Calculated properties

α-MoB2 (space group P6/mmm), -1% uniaxial strain along [1-100] / PBEsol / volume 8.6 Å³/atom [measured: unstrained MoB2 (P6/mmm): volume = 8.14 Å³/atom (diffraction)]
PuMn2 (space group P63/mmc, #194) / LDA (remark: doubtful) / density of states within about 0.4 eV of the Fermi level 1.991 states/eV per atom / spin polarisation near the Fermi level 41.52 % / largest spin moment on one atom 3.518 μB